DFT results

Crystal & Symmetry & System & Theory & Computed smallest direct gap [eV] & measured \\
\hline
Mg$_2$Sc$_2$AlGaO$_8$ & Pm, monoclinic & ε = +1.6% along [100], all other strain components zero & LDA & 3.761 & - \\
Mg3ZnO4 & Pm-3m & at 5 GPa & GGA-PBEsol & 3.606 & - \\
Hg2GeSe4 & I-4 & - & RPBE & 0.521 & optical gap = 1.17 eV (at an unstated temperature, by diffuse reflectance) \\
ordered AlSe$_{0.5}$S$_{0.5}$ & - & 2D sheet, strained +3% along both in-plane axes & revPBE & 2.031 & - \\
CuPt-type In$_{0.5}$Ga$_{0.5}$P & - & -1.5% biaxial strain parallel to (0001) & GGA-PBEsol & 0.729 & unstrained In0.5Ga0.5P (CuPt-ordered, R3m): band gap = 1.8 eV (298 K, spontaneously ordered sample, approximate value) \\
zincblende ZnSe & F$\bar{4}$3m, cubic & ε = +2.4% along [110], all other strain components zero & GLLB-SC & 2.155 & unstrained ZnSe (cubic, F-43m): band gap = 2.6 eV \\
SiO$_2$ & P4$_1$2$_1$2, tetragonal & under 4 GPa & PBE0@PBE & 8.632 & SiO2 (P42/mnm) at ambient pressure: optical gap = 8.75 eV (single crystal, 290 K, optical absorption threshold) \\
AsSbSTe$_2$ & - & 2D sheet & GGA-PBE & 0.776 & - \\
Li$_2$TaNbO$_6$ & R3, rhombohedral & - & PBE0@PBE & 6.753 & - \\
Cd$_4$Mg$_2$SeS$_5$ & P3m1, trigonal & - & GGA-PBE & 1.036 & - \\
rutile GeO$_2$ & - & +2% biaxial strain parallel to (001) & HSE06@PBE & 2.824 & unstrained GeO2 (rutile, P42/mnm): band gap = 4.68 eV (10 K, optical absorption) \\
half-Heusler TiCoSb & - & -1.2% biaxial strain parallel to (111) & LDA & 1.702 & - \\